{"compound": "Sc3AlN4", "space_group": "R-3m", "system": "(11-20) surface, 6.3 Å film", "method": "PBE", "ionization energy [eV]": 3.7}
{"compound": "(100)-oriented Mg3Zn2HgO6 surface", "space_group": "C2, no. 5", "system": "9.8 Å thick", "method": "PBE+U+D3(BJ)", "ionization energy [eV]": 6.0}
{"compound": "(11-20)-oriented ordered Mg0.5Zn0.5Te surface", "space_group": "R3m, no. 160", "system": "4.4 Å thick", "method": "PBEsol", "ionization energy [eV]": 5.7}
{"compound": "WSeS", "space_group": "C2/m, no. 12", "system": "nanosheet, layer number N = 1", "method": "LDA", "ionization energy [eV]": 5.6}
{"compound": "(100)-oriented Ruddlesden-Popper Ba2ZrS4 surface", "system": "9.9 Å thick", "method": "PBEsol", "ionization energy [eV]": 4.6}
{"compound": "GaAl4As5", "space_group": "Cm", "system": "(010) surface, 6.0 Å film", "method": "PBE", "ionization energy [eV]": 5.3}
{"compound": "(110)-oriented ZrGeTe4 surface", "space_group": "Cmc21, no. 36", "system": "7.7 Å thick", "method": "LDA", "ionization energy [eV]": 5.0}
{"compound": "InSbSTe2", "space_group": "R3m, no. 160", "system": "nanosheet, 2L", "method": "PBE+D3", "remark": "doubtful", "ionization energy [eV]": 5.3}
{"compound": "α-SnO", "space_group": "P4/nmm, no. 129", "system": "nanosheet, 3L", "method": "optB88-vdW", "ionization energy [eV]": 4.4, "measured": "SnO (P4/nmm): ionisation energy = 4.65 eV (film, p-type, measured in air, photoelectron spectroscopy in air)"}
{"compound": "(010)-oriented In6P5As surface", "space_group": "Cm, no. 8", "system": "12.5 Å thick", "method": "PBE", "ionization energy [eV]": 5.2}
{"compound": "RbBiO2", "space_group": "C2/c", "system": "(001) surface, 10.1 Å film", "method": "r2SCAN+D3(BJ)", "ionization energy [eV]": 4.5}
{"compound": "PbBi2Te4", "space_group": "R3m, no. 160", "system": "nanosheet, layer number N = 1", "method": "rev-vdW-DF2", "remark": "doubtful", "ionization energy [eV]": 5.6}
{"compound": "(11-20)-oriented InGaAlAs3 surface", "space_group": "P3m1, no. 156", "system": "4.2 Å thick", "method": "PBE", "ionization energy [eV]": 5.3}
{"compound": "(11-20)-oriented Zn3SSeTe surface", "space_group": "P3m1, no. 156", "system": "8.1 Å thick", "method": "PBE+D3(BJ)", "ionization energy [eV]": 5.4}
{"compound": "BiSbTe3", "space_group": "R3m", "system": "sheet, 1 layer", "method": "LDA+SOC", "ionization energy [eV]": 5.2}
{"compound": "wurtzite InAs", "space_group": "P63mc", "system": "(11-20) surface, 6.5 Å film", "method": "PBE+D3(BJ)", "ionization energy [eV]": 5.1, "measured": "InAs (F-43m): ionisation energy = 5.3 eV (photoemission threshold)"}
{"compound": "(11-20)-oriented ordered Cd0.2Zn0.8S0.8Te0.2 surface", "space_group": "R3m, no. 160", "system": "6.0 Å thick", "method": "PBE+D3(BJ)", "ionization energy [eV]": 5.6}
{"compound": "rock-salt GaN", "space_group": "Fm-3m", "system": "(001) surface, 8.5 Å film", "method": "PBE", "ionization energy [eV]": 4.7, "measured": "GaN (P63mc): ionisation energy = 7.5 eV (p-type; sum of electron affinity and band gap)"}
{"compound": "(010)-oriented ordered InP0.5As0.25Sb0.25 surface", "space_group": "Cm, no. 8", "system": "4.4 Å thick", "method": "r²SCAN", "ionization energy [eV]": 5.4}
{"compound": "(100)-oriented monoclinic GaAlO3 surface", "system": "11.7 Å thick", "method": "HSE06@PBE", "ionization energy [eV]": 8.2}
{"compound": "(101)-oriented beta-Cu2HgI4 surface", "system": "11.1 Å thick", "method": "LDA", "ionization energy [eV]": 5.4}
{"compound": "CuTlSe2", "space_group": "I-42d", "system": "(110) surface, 8.3 Å film", "method": "SCAN", "ionization energy [eV]": 5.1}
{"compound": "(11-20)-oriented Mg2AsCl surface", "space_group": "R3m, no. 160", "system": "4.4 Å thick", "method": "PBEsol", "ionization energy [eV]": 5.4}
{"compound": "(001)-oriented rock-salt PbSe surface", "space_group": "Fm-3m, no. 225", "system": "12.4 Å thick", "method": "SCAN", "ionization energy [eV]": 4.7}
{"compound": "(100)-oriented laurionite-type HPbOBr surface", "system": "3.6 Å thick", "method": "PBEsol", "ionization energy [eV]": 5.9}
{"compound": "orthorhombic GeS", "system": "nanosheet, 3L", "method": "LDA+SOC", "ionization energy [eV]": 5.1, "measured": "GeS (orthorhombic layered, Pnma): ionisation energy = 5.74 eV (XPS)"}
{"compound": "(11-20)-oriented GaAlNAs surface", "space_group": "P3m1, no. 156", "system": "7.1 Å thick", "method": "PBEsol", "ionization energy [eV]": 5.0}
{"compound": "(10-10)-oriented wurtzite InP surface", "system": "14.2 Å thick", "method": "RPBE+D3", "ionization energy [eV]": 5.0, "measured": "InP (phase not stated): ionisation energy = 5.69 eV (photothreshold)"}
{"compound": "(010)-oriented GeSi2N4 surface", "space_group": "P21/m, no. 11", "system": "5.9 Å thick", "method": "LDA", "ionization energy [eV]": 6.4}
{"compound": "InAl2PAs2", "space_group": "I-4m2", "system": "(100) surface, 8.1 Å film", "method": "PBEsol", "ionization energy [eV]": 5.2}
{"compound": "(010)-oriented MgCd2S3 surface", "space_group": "Imm2, no. 44", "system": "6.1 Å thick", "method": "PBEsol", "ionization energy [eV]": 6.2}
{"compound": "TiSn2S6", "system": "nanosheet", "method": "SCAN", "ionization energy [eV]": 6.8}